Crystal  Symmetry  Method  Result  measured
CaPbTe2  R-3m  PBEsol  hole mass (harmonic mean over directions) 0.250 m_e; shear modulus (Hill average) 23.86 GPa; Young's modulus (Hill average) 60.27 GPa; elastic constant C11 71.16 GPa; elastic constant C12 21.33 GPa  -
CaMoO4  I41/a  LDA  calculated smallest direct gap 3.352 eV  band gap = 4.5 eV (tetragonal scheelite, single crystal, optical absorption)